VHfO4 [No. 13], temperature: 300, grain: 50 | Boltzmann equation in r²SCAN+U (remark: without scattering by spins) | average lattice thermal conductivity at room temperature from the Boltzmann transport equation with r2SCAN+U: 8.27 W/(m·K) | κ_lat along the lowest-conductivity axis (T = 300 K, BTE, r²SCAN+U): 6.01 W/(m·K) | ratio of maximum to minimum directional lattice thermal conductivity at room temperature from the Boltzmann transport equation with r2SCAN+U: 1.61 | r2SCAN+U direction-averaged lattice thermal conductivity κ_L for 50 nm grains at room temperature: 4.6 W/(m·K)
Bi3Pt2Sb [No. 4] | vdW-DF-cx | ΔE_f: -0.27 eV/atom
ottemannite tin sesquisulfide | r²SCAN+rVV10 | ΔE_f: -0.53 eV/atom [experimental value: formation enthalpy -254.5 kJ/mol (powder, 298 K, Knudsen effusion mass loss)]
Cu3GdSr2O7 [No. 47] | r²SCAN, with a whole hole (remark: may be 1 to 2 eV off in a magnet with no gap) | O K-edge first-peak energy with a full core hole: 529.3 eV | first inflection point of the O K-edge with a full core hole: 528.0 eV | energy of the strongest O K-edge peak (full core hole): 535.6 eV
Cu4HfTe4 [I-42m] | HSE06, on the structure from r²SCAN+rVV10, of the electrons alone, at long wavelengths | optical birefringence from the HSE06 hybrid functional: 0.020 | index of refraction calculated with HSE06: 2.923
Zr2HfN4 [No. 63] | r²SCAN | net magnetization: 0.00 μB per atom
Al3Se2S2 [No. 12] | r²SCAN | mean atomic volume: 19.0 Å3/atom
Sc2SiTe [No. 166] | Boltzmann equation in the hybrid HSE06 | wave-like tunneling fraction of κ_L at room temperature from the Boltzmann transport equation with HSE06: 0.87 % | average phonon linewidth-to-frequency ratio at room temperature from the Boltzmann transport equation with HSE06: 0.83 %
Ti3O [P-31c] | G₀W₀@r²SCAN | inelastic lifetime τ of 2 eV electrons in the G0W0 approximation: 4.6 fs | inelastic mean free path (IMFP) of 2 eV electrons from G₀W₀: 0.7 nm | inelastic mean free path (IMFP) of 5 eV electrons from G₀W₀: 0.4 nm | G0W0 hole lifetime at 2 eV: 3.7 fs | inelastic scattering length of holes at 2 eV in the G0W0 approximation: 0.6 nm
LiNbO3-type zinc metatitanate [No. 161], temperature: 300, mass of: Zn, mass: 25.0 | Boltzmann equation in r²SCAN+U, with Zn's mass set to 25 | relative coherence contribution to the lattice thermal conductivity at room temperature (BTE, r2SCAN+U, mass of one element modified): 10.51 % | τ_4ph⁻¹/τ_tot⁻¹ of heat-carrying modes (300 K, BTE, r²SCAN+U, modified mass for one element): 10.3 % | phonon mean free path at 50% cumulative lattice thermal conductivity at room temperature (BTE, r2SCAN+U, one element's mass changed): 22.1 nm | κ_L along a at room temperature (r2SCAN+U BTE, one element's mass changed): 6.24 W/(m·K) | κ_lat,b(300 K) from r²SCAN+U BTE calculations with the mass of one atomic species changed: 6.24 W/(m·K) | κ_L along c at room temperature (r2SCAN+U BTE, modified mass for one element): 7.17 W/(m·K)
KLiS [P4/nmm] | r²SCAN+rVV10 | mean atomic volume: 21.2 Å3/atom
GaNb4C2(131) [No. 63] | r²SCAN | surface formation energy: 2.40 J m⁻²